Computed values

Formula	Space group	System	Theory	Remark	Result	experiment
C7Ge5	P3m1	-	LDA	-	DOS near EF (about ±0.4 eV) 0.147 states/eV per atom	-
Co2Rh3Ru	C2/m	-	SevenNet-l3i5 (machine-learned potential)	-	heat of formation 0.14 eV atom⁻¹	-
C2K2Pd	P-3m1	-2.25% biaxial strain in the (10-10) plane, other dimensions held	PBEsol	doubtful	static dielectric constant ε0 11.6	-
GaHgO6Sn2	R3	+2% biaxial strain in the (0001) plane	PBEsol	-	lattice strain perpendicular to the (0001) planes -2.105 %	-
AlRu5Ta2Ti2	Amm2	-2% uniaxial strain along [001]	r²SCAN	-	calculated electronic band gap 0.00 eV	-
ordered Sc0.5Ga0.5N	P-6m2	-	PBEsol	-	cell volume per atom 12.1 A^3/atom	-
CLi6Te	P-6m2	-	SCAN	-	calculated electronic band gap 0.00 eV	-
AlLa2O6Ru	Fm-3m	-	r²SCAN	-	calculated electronic band gap 0.00 eV	-
C2Hf3N4Nb3	C2/m	C2/m order with 50% unlike pairs	r²SCAN	-	heat of formation -1.42 eV atom⁻¹	-
InGe2NbO6	P4/mmm	-	PBE	-	directionally averaged hole effective mass (harmonic mean) 1.038 mₑ	-
NbO4V	I41md	spins ferromagnetic	PBEsol	-	DOS near EF (about ±0.4 eV) 0.404 states/eV per atom; spin polarization P close to the Fermi level 80.78 %; maximum atom-resolved spin moment 1.593 μ_B	-
Mn6ScSn6	P6/mmm	spins ferromagnetic	r²SCAN	-	net spin moment 1.04 μB per atom	-
ordered Sc0.375In0.125Al0.5N	R-3m	-	rev-vdW-DF2	-	directionally averaged hole effective mass (harmonic mean) 0.495 mₑ	-
rock-salt PbSe	-	-	PBEsol	-	bulk modulus B0 54 GPa	bulk modulus = 48.5 GPa
Al2As2GaP	P3m1	+0.75% uniaxial strain along [0001]	PBE	-	average strain perpendicular to the loading direction -0.139 %	-
CuO	P42/mmc	-1.2% uniaxial strain along [001]	LAK	-	cell volume per atom 11.2 A^3/atom	unstrained CuO (C2/c): volume = 9.85 Å³/atom (diffraction)